{"compound": "CuCrS2", "space_group": "R-3m, No. 166", "method": "r2SCAN", "computed direct gap E_g^dir [eV]": 1.77, "lab value": "CuCrS2 (R3m): smallest direct gap = 1.21 eV (nanostructure, UV-vis-NIR absorption)"}
{"compound": "K2Cu3O6", "space_group": "C2/m, No. 12", "method": "r2SCAN", "average volume per atom [A^3/atom]": 15.2}
{"compound": "LuCoSi2", "space_group": "Cmcm, No. 63", "method": "r2SCAN", "D_calc [g/cm3]": 7.82, "cohesion energy [eV atom⁻¹]": 5.30, "density of states at the Fermi energy [per eV per atom]": 0.42}
{"compound": "Ac3SnSe3", "space_group": "C2, No. 5", "method": "HSE06", "computed bandgap energy [eV]": 0.50}
{"compound": "KTl2AlF6", "space_group": "Fm-3m, No. 225", "method": "mBJ", "computed offset of the smallest direct gap above E_g from the modified Becke–Johnson (mBJ) potential [eV]": 0.00}
{"compound": "Na2LiAlF6", "space_group": "R-3", "method": "r2SCAN", "net magnetization [μB per atom]": 0.00}
{"compound": "RbCdBr3", "space_group": "P6_3/mmc, No. 194", "method": "r2SCAN+rVV10", "D_calc [g/cm3]": 4.47, "energy above the lowest-energy combination of other phases [meV per atom]": 32, "cohesion energy [eV atom⁻¹]": 2.75, "lab value": "RbCdBr3 (NH4CdCl3 type, Pnma): density = 4.68 g/cm³"}
{"compound": "NiGa3", "space_group": "P-3m1", "method": "r2SCAN", "computed bandgap energy [eV]": 0.00}
{"compound": "rhombohedral La2NiMnO6", "space_group": "R-3, No. 148", "method": "r2SCAN+rVV10", "D_calc [g/cm3]": 7.08, "energy above the lowest-energy combination of other phases [meV per atom]": -45, "cohesion energy [eV atom⁻¹]": 6.30}
{"compound": "Rb2Ba4S5", "space_group": "P-3m1, No. 164", "method": "HSE06", "computed direct gap E_g^dir [eV]": 3.50}
{"compound": "Np3Pt3Ga8", "space_group": "Immm, No. 71", "method": "r2SCAN", "remark": "the magnetic order is undecided", "net magnetization [μB per atom]": 0.90}
{"compound": "CaNi5Si3", "space_group": "Cmcm", "method": "r2SCAN", "net magnetization [μB per atom]": 0.00}
{"compound": "Ba3Sr4Pd", "space_group": "I4/m, No. 87", "method": "r2SCAN", "net magnetization [μB per atom]": 0.02}
{"compound": "SrMoF4", "space_group": "I4/mcm, No. 140", "method": "r2SCAN+U", "ΔE_f [eV atom⁻¹]": -3.26}
{"compound": "La6Ru3I2", "space_group": "P-3m1, No. 164", "method": "r2SCAN+rVV10", "D_calc [g/cm3]": 6.83, "energy above the lowest-energy combination of other phases [meV per atom]": 13, "cohesion energy [eV atom⁻¹]": 5.09, "density of states at the Fermi energy [per eV per atom]": 0.55}
{"compound": "Cs2AlCl5", "space_group": "C2/m, No. 12", "method": "r2SCAN+rVV10", "average volume per atom [A^3/atom]": 31.2}